DFT results

We ran PBEsol on orthorhombic NbTiMo4 intermetallic (#35) and found that its bulk modulus K is 229 GPa. When WS2 (R3m) is measured, the volume is 17.74 Å³/atom (diffraction). When 3R-WS2 is calculated with r²SCAN+D3(BJ), the mean atomic volume is 18 Å³ per atom. When monoclinic CuAlW2O8 (copper aluminum tungsten oxide) (#15) is calculated with PBEsol, the hole eff. mass (directional harmonic avg.) is 2.485 mₑ, the modulus of rigidity (Hill average) is 73.56 GPa, the VRH-averaged elastic modulus E is 193.7 GPa, the frequency of the highest optical mode at Γ in the computed cell is 875.2 cm⁻¹, the Poisson's ratio (Hill) is 0.317 and the longitudinal acoustic velocity (polycrystalline average) is 5.914 km s⁻¹. We ran r2SCAN on ScTlGeBr6 (P312) (on the lattice of ScTlGeCl6) (remark: without LO-TO splitting) and found that its maximum zone-center phonon frequency (no LO-TO splitting) is 269 cm⁻¹. When tetragonal CaLaRu2Sn2 intermetallic (#99) is calculated with LDA, the formation enthalpy is -0.5 eV/atom. We ran HSE06 on rhombohedral ZnIn4N4S (#160) ((0001) in-plane biaxial strain of +2%) and found that its calculated energy gap is 0.4 eV. When LiVTe2 (P63/mmc) (+1% biaxial strain in the (0001) plane) is calculated with MS2, the mean atomic volume is 21 Å³ per atom. When monoclinic NaLiZrSe3 (sodium lithium zirconium selenide) (#12) ((001) in-plane biaxial strain of +0.8%) is calculated with HSE06 (remark: without LO-TO splitting), the maximum zone-center phonon frequency (no LO-TO splitting) is 281 cm⁻¹. In experiments on Fe (fcc, Fm-3m) at ambient pressure, a = 3.59 Å (metastable fcc phase). In experiments on Fe (α, bcc, Im-3m) at ambient pressure, the density is 7.87 g/cm³ (298 K). When cubic Fe (#225) (at p = 5 GPa) is calculated with r2SCAN (remark: doubtful), the lattice parameter a is 3.395 Å, the crystal density is 9.482 g/cm^3, the mean nearest-neighbour (NN) spacing is 2.400 Å, the shortest Fe nearest-neighbour distance is 2.400 Å, the d_max from Fe to its first coordination shell is 2.400 Å and the volume strain εV is -1.524 %. We ran SCAN+rVV10 on orthorhombic Sn5Se3Te2 (#71) (in the unit cell of Pb5Se3Te2) and found that its calculated energy gap is 0.0 eV. When orthorhombic Mg3Y6CuNi2 intermetallic (#65) is calculated with HSE06, the formation enthalpy is -0.2 eV/atom. When CaSc2ZrO6 (R3) (+3.6% shear strain between [11-20] and [0001]) is calculated with HSE06, the calculated energy gap is 6.1 eV. We ran r²SCAN+SOC on hexagonal FrLuTe2 (francium lutetium telluride) (#194) and found that its mean atomic volume is 39 Å³ per atom. We ran SCAN on cubic HfNi3 intermetallic (#221) and found that its density of states N(E) averaged over approximately EF ± 0.2 eV is 0.270 states/eV per atom and its average band velocity magnitude at EF is 2.123 10⁵ m/s. We ran Stillinger-Weber (force field) on rhombohedral Cd5SeTe4 (#160) (remark: without LO-TO splitting) and found that its maximum zone-center phonon frequency (no LO-TO splitting) is 234 cm⁻¹. We ran r2SCAN on SnGeO2 (Pc) and found that its calculated energy gap is 2.0 eV. When rhombohedral SrCa3Ag6Al2 intermetallic (#160) is calculated with PET-MAD-S 1.6 (machine-learned potential), the lowest q = 0 optical phonon frequency ν_opt (minus sign if imaginary) is 55.18 cm⁻¹. We ran r2SCAN on rhombohedral CuZr2N (copper zirconium nitride) (#160) and found that its formation enthalpy is -0.9 eV/atom. We ran r2SCAN on rhombohedral Na2SrPbBr6 (sodium strontium lead bromide) (#146) and found that its crystal density is 4.050 g/cm^3, its mean nearest-neighbour (NN) spacing is 2.949 Å, its lattice parameter a is 7.566 Å, its c is 20.35 Å and its mean distance between the bromine site and the 4 closest atoms is 3.018 Å. We ran SevenNet-l3i5 (machine-learned potential) on tetragonal V2Pd5Rh intermetallic (#139) and found that its bulk modulus K is 196 GPa. We ran M06-SX on P2SSe2 (R-3m) and found that its calculated lowest direct bandgap is 0.959 eV. We ran PET-OMAD-S (machine-learned potential) on orthorhombic V5Pd intermetallic (#65) and found that its mean atomic volume is 13 Å³ per atom. We ran PBEsol on tetragonal YPd6Zn intermetallic (#123) and found that its formation enthalpy is -0.6 eV/atom. Experiment gives unstrained SnS (orthorhombic (GeS-type, Pnma)) a band gap of 1.09 eV (single crystal, 300 K, optical absorption). We ran v2-sregTM on α-SnS (Pnma) (+3% biaxial strain in the (100) plane, other dimensions held) (remark: doubtful: the result may owe much to the strain of another method's geometry) and found that its calculated energy gap is 1.4 eV.